Simulation summary

KZn2Sb2 [I4/mmm, no. 139] was studied in DFT-r2SCAN, where its bulk elastic modulus equals 28 GPa.
Within DFT-PBEsol, α-SnO [P4/nmm, No. 129] is found to have a bulk elastic modulus of 41 GPa. Experimentally, it has a bulk modulus of 35 GPa (powder, energy-dispersive X-ray diffraction under pressure).
Within r2SCAN+rVV10, YbTe [Fm-3m, No. 225] is found to have a bulk elastic modulus of 45 GPa. As measured, it has a bulk modulus of 46 GPa.
Within DFT-r2SCAN, CsCuPSe3 [P21/c] is found to have a bulk elastic modulus of 16 GPa.
Within r2SCAN+rVV10, CuCrS<sub>2</sub> [P6<sub>3</sub>mc, No. 186] is found to have a bulk elastic modulus of 105 GPa.
NaPd3Pb5 [P6/mmm] was studied in DFT-r2SCAN, where its bulk elastic modulus equals 46 GPa.
KZnBiSb [I4/mmm] was studied in DFT-r2SCAN, where its bulk elastic modulus equals 25 GPa.
Tl<sub>5</sub>SrTiVS<sub>8</sub> [P2<sub>1</sub>2<sub>1</sub>2, No. 18] was studied in r2SCAN+rVV10, where its bulk elastic modulus equals 33 GPa.
Ag<sub>3</sub>AuGa<sub>4</sub>Te<sub>8</sub> [P222<sub>1</sub>, No. 17] was studied in r2SCAN+rVV10, where its bulk elastic modulus equals 51 GPa.
Within DFT-r2SCAN, Ta<sub>2</sub>Zn<sub>3</sub>Al<sub>14</sub>Si [C2/m, No. 12] is found to have a bulk elastic modulus of 106 GPa.
Al<sub>2</sub>Ge<sub>2</sub>S<sub>7</sub> [Pmn2<sub>1</sub>, No. 31] was studied in DFT-r2SCAN, where its bulk elastic modulus equals 24 GPa.
Within r2SCAN+rVV10, CdZnI4 [I41cd] is found to have a bulk elastic modulus of 12 GPa.
Ca6Ti3Ta5N14 [P-3m1] was studied in DFT-r2SCAN, where its bulk elastic modulus equals 220 GPa.
Li<sub>3</sub>NbO<sub>4</sub> [Pmn2<sub>1</sub>, No. 31] was studied in DFT-r2SCAN, where its bulk elastic modulus equals 63 GPa.
FeZn<sub>3</sub> [P6<sub>3</sub>/mmc, No. 194] was studied in DFT-r2SCAN, where its bulk elastic modulus equals 113 GPa.
Within DFT-r2SCAN, Na2TaNbO4 [Pmma] is found to have a bulk elastic modulus of 166 GPa.
HgAl<sub>2</sub>O<sub>4</sub> [Fd-3m, No. 227] was studied in DFT-r2SCAN, where its bulk elastic modulus equals 190 GPa.
Sb(BO<sub>3</sub>)(TeO<sub>3</sub>) [P2<sub>1</sub>, No. 4] was studied in r2SCAN+rVV10, where its bulk elastic modulus equals 52 GPa.
A15 Mo<sub>3</sub>Ir was studied in DFT-PBEsol, where its bulk elastic modulus equals 307 GPa.
Within r2SCAN+U, Cu<sub>2</sub>Be<sub>4</sub>SiO<sub>8</sub> [P4<sub>2</sub>/mcm, No. 132] is found to have a bulk elastic modulus of 178 GPa.
TaWNi<sub>2</sub>B<sub>2</sub> [Pmn2<sub>1</sub>, No. 31] was studied in DFT-r2SCAN, where its bulk elastic modulus equals 313 GPa.
Ag<sub>2</sub>GaBO<sub>4</sub> [I-4, No. 82] was studied in DFT-r2SCAN, where its bulk elastic modulus equals 153 GPa.
Within DFT-r2SCAN, GeAs [R3m, No. 160] is found to have a bulk elastic modulus of 27 GPa.
CaAlSiH [P3m1, No. 156] was studied in DFT-r2SCAN, where its bulk elastic modulus equals 58 GPa.
Na2W2O7 [P21] was studied in DFT-r2SCAN, where its bulk elastic modulus equals 68 GPa.
Ti2NbCN2 [P63mc] was studied in DFT-r2SCAN, where its bulk elastic modulus equals 298 GPa.
SrCaTa3NbSi8O28 [P1] was studied in DFT-r2SCAN, where its bulk elastic modulus equals 81 GPa.
Within DFT-PBEsol, Hf<sub>2</sub>TiInB<sub>4</sub> [P-6m2, No. 187] is found to have a bulk elastic modulus of 186 GPa.
Within DFT-r2SCAN, Na<sub>2</sub>Mo<sub>2</sub>O<sub>7</sub> [Cmce, No. 64] is found to have a bulk elastic modulus of 51 GPa.
Within r2SCAN+rVV10, Sb<sub>2</sub>Se<sub>3</sub> [P-3m1, No. 164] is found to have a bulk elastic modulus of 35 GPa. Experiment gives Sb2Se3 (Pnma) a bulk modulus of 32.7 GPa (powder, pressure-volume equation of state).
MnAg<sub>2</sub> [Immm, No. 71] was studied in DFT-r2SCAN, where its bulk elastic modulus equals 99 GPa.
Within DFT-r2SCAN, LaNiAsO6 [P-6c2] is found to have a bulk elastic modulus of 167 GPa.